Calculations on BaAgLiSe2 in Cmme with hybrid DFT (HSE06) yield a ρ_calc of 5.424 g cm⁻³, an avg. NN distance r_NN of 2.653 Å, a cell parameter a of 5.876 Å, a b of 14.49 Å, a lattice parameter c of 5.897 Å and a mean bond length between the Li site and its 2 nearest neighbours of 2.371 Å.

Measurements on C20H14N2O8 (P-1) find a volume of 9.84 Å³/atom (296 K, diffraction). Calculations on C20H14N2O8 in P-1 with r²SCAN+D3(BJ) yield a volume of 9.4 Å3/atom.

Calculations on Zn3NbAu4 in P4/mmm with HISS (remark: without LO-TO splitting) yield an ω_max(Γ) of 192 1/cm.

Calculations on MnSi2 in P4/mmm with PET-OMat-S (machine-learned potential) yield an enthalpy of formation of -0.11 eV/atom.

With vdW-DF3-opt1, we obtain for ZrHfSe2Te2 in P2/m (uniaxial strain ε = +3% along [100]) a volume of 28.0 Å3/atom.

With rev-vdW-DF2, we obtain for WMo2O8 in P-3m1 a cell parameter a of 5.681 Å, a lattice parameter c of 6.127 Å, a ρ_calc of 4.885 g cm⁻³, an avg. NN distance r_NN of 1.799 Å, a shortest W–neighbor distance in the first coordination shell of 1.942 Å and a maximum first-shell bond length around tungsten of 1.942 Å.

With r²SCAN+D3(BJ), we obtain for Ca2Ir4InGe3 in P-4m2 (uniaxial strain ∥ [001]: -3.6%, transverse dimensions constant) (remark: doubtful) a DOS within ~0.2 eV of E_F of 0.403 states/eV per atom.

Calculations on TaAu3 in Pmmn with SevenNet-0 (machine-learned potential) yield a bulk modulus of 177 GPa.